At the r²SCAN level, Ta3Bi7O18 [C2/m, monoclinic] shows an average volume per atom of 14.6 Å³ per atom. In experiments on it, the volume is 14.47 Å³/atom (293 K, diffraction).
At the r²SCAN level, CdAl4O7 [C2/c] shows an average volume per atom of 12.2 Å³ per atom.
According to optB86b-vdW, LaTe3 [Cmcm, orthorhombic] has an average volume per atom of 32.0 Å³ per atom.
According to r²SCAN+D4, gray As [R-3m, rhombohedral] has an average volume per atom of 22.1 Å³ per atom. When it is measured, the volume is 21.30 Å³/atom (4 K, diffraction).
According to r²SCAN, Zr4GeSi3 [P21/m, monoclinic] has an average volume per atom of 17.9 Å³ per atom.
At the r²SCAN level, InAu8Ag2 [C2/m, monoclinic] shows an average volume per atom of 18.7 Å³ per atom.
According to r²SCAN+rVV10, GaPbBi [I4mm] has an average volume per atom of 26.7 Å³ per atom.
According to GGA-PBEsol, SnTi3O8 [P2, monoclinic] has an average volume per atom of 10.6 Å³ per atom.
At the r²SCAN+rVV10 level, TcMo2Se4 [P-1, triclinic] shows an average volume per atom of 21.4 Å³ per atom.
According to r²SCAN+rVV10, Sc3BiS6 [P21/m, monoclinic] has an average volume per atom of 20.7 Å³ per atom.
According to r²SCAN, Cd3MgTe4 [I-42m, tetragonal] has an average volume per atom of 34.8 Å³ per atom.
At the r²SCAN+rVV10 level, Ta2Se3 [P21/m] shows an average volume per atom of 19.9 Å³ per atom.